Compound; Space group; System; observed; Theory; Result
Mg3Zn5O8; Amm2; -; -; LDA; "a-axis length 3.195 Å; b-axis lattice constant 12.74 Å; c 8.962 Å"
orthorhombic Mg₂Mn₂N; Cmmm; cadmium at the manganese position (Cd_Mn) (12-fold site), 1/12 substitution; -; PBE; "a-axis length 6.168 Å; b-axis lattice constant 6.195 Å; c 3.768 Å; mean dopant-site bond length (CN = 12) 2.988 Å; relative variation of the volume per atom 1.196 %"
trigonal TaNb₂CN₂; P3m1; boron at the carbon position (B_C), 1/4 substitution; -; PBE; "a-axis length 3.001 Å; c 8.637 Å; mean dopant-site bond length (CN = 6) 2.259 Å; relative variation of the volume per atom 0.923 %"
Li2AgSn; Fm-3m; -; a = 6.565 Å (diffraction); r2SCAN; a-axis length 6.467 Å
elpasolite Na₂LiAlH₆; -; -; a = 7.385 Å (cubic perovskite); r2SCAN; a-axis length 7.264 Å
ruthenium (Ru); -; -; a = 2.704, c = 4.282 Å (hcp, 298 K), density 12.45 g/cm³ (wrought metal); PBE; "a-axis length 2.719 Å; c 4.283 Å; D_calc 12.24 g/cc; avg. NN distance r_NN 2.656 Å; shortest interatomic distance 2.656 Å"
CaTaFe4; F-43m; -; -; PBEsol; a-axis length 6.886 Å
cristobalite-like boron phosphate; -; tin at the boron position (Sn_B), 1/8 substitution; -; r2SCAN; "a-axis length 4.454 Å; c 6.748 Å; mean dopant-site bond length (CN = 4) 2.071 Å; relative variation of the volume per atom 5.981 %"
tetragonal Al₂PAs; P4̄m2; sulfur at the arsenic position (S_As), 1/8 substitution; -; PBEsol; "a-axis length 3.912 Å; c 5.590 Å; mean dopant-site bond length (CN = 4) 2.436 Å; relative variation of the volume per atom -1.260 %"
trigonal ZrTiS₃Se; P3m1; -; -; r²SCAN+D3(BJ); "a-axis length 3.577 Å; c 11.66 Å"
Hf2CSn MAX phase; P63/mmc; Zr substituting for Hf, 25% Zr; -; r2SCAN; "a-axis length 3.344 Å; c 14.43 Å; mean dopant-site bond length (CN = 3) 2.322 Å; relative variation of the volume per atom 1.171 %"
trigonal V₃CN₂; P3̄m1; -; -; PBE; "a-axis length 2.913 Å; c 7.217 Å"
CaZnF4; Cmmm; -; -; PBEsol; "a-axis length 6.891 Å; b-axis lattice constant 7.060 Å; c 3.353 Å"
hexagonal In₂GaAlO₆; P6̄m2; zirconium at the indium position (Zr_In), 1/6 substitution; -; PBE; "a-axis length 3.353 Å; c 12.03 Å; mean dopant-site bond length (CN = 6) 2.164 Å; relative variation of the volume per atom 0.874 %"
tetragonal LiFeP; P4/nmm; arsenic at the phosphorus position (As_P), 1/8 substitution; -; PBEsol; "a-axis length 3.657 Å; c 5.858 Å; mean dopant-site bond length (CN = 4) 2.308 Å; relative variation of the volume per atom 1.093 %"
monoclinic Hf₃Zr₂S₁₀; C2/m; -; -; r²SCAN+D3(BJ); "a-axis length 22.25 Å; b-axis lattice constant 3.640 Å; c 8.601 Å; D_calc 5.135 g/cc; avg. NN distance r_NN 2.540 Å; β (conventional cell) 105.4 deg"
rhombohedral FeScO₃; R32; -; -; PBEsol; "a-axis length 5.125 Å; c 14.05 Å"
orthorhombic tantalum trialuminide (TaAl₃); Cmmm; -; -; r2SCAN; "a-axis length 5.451 Å; b-axis lattice constant 8.330 Å; c 2.846 Å"
trigonal TiSn₂Se₆; P3̄m1; phosphorus at the selenium position (P_Se) (site 2 of 3), 4.17% P doping; -; PBE+D3(BJ); "a-axis length 3.748 Å; c 17.64 Å; mean dopant-site bond length (CN = 3) 2.438 Å; relative variation of the volume per atom -1.041 %"
orthorhombic Sn₃GeO₈; Pmmm; bismuth at the tin position (Bi_Sn) (site 1 of 3), 1/6 substitution; -; PBEsol; "a-axis length 3.181 Å; b-axis lattice constant 6.672 Å; c 6.756 Å; mean dopant-site bond length (CN = 6) 2.166 Å; relative variation of the volume per atom 3.467 %"
triclinic CaGe₂O₅; -; -; "c = 6.862 Å (powder X-ray diffraction, on the paper's own axes); CaGe2O5 (phase not stated): density 4.86 g/cm³"; r2SCAN; "a-axis length 5.431 Å; b-axis lattice constant 5.550 Å; c 6.891 Å; D_calc 4.823 g/cc; avg. NN distance r_NN 1.841 Å; avg. distance from Ca to its 8 NNs 2.486 Å"
triclinic Mg₄SnGeSi₂N₈; P1; -; -; PBEsol; "a-axis length 5.157 Å; b-axis lattice constant 5.473 Å; c 6.637 Å"
trigonal Ga₄P₂AsSb; P3m1; -; -; PBE; "a-axis length 4.047 Å; c 13.38 Å"
rhombohedral BiSb₃Se₂Te₄; R3m; tin at the antimony position (Sn_Sb) (site 3 of 3), 16.7% Sn doping; -; PBE+D3(BJ); "a-axis length 4.202 Å; c 58.69 Å; mean dopant-site bond length (CN = 6) 3.001 Å; relative variation of the volume per atom -0.721 %"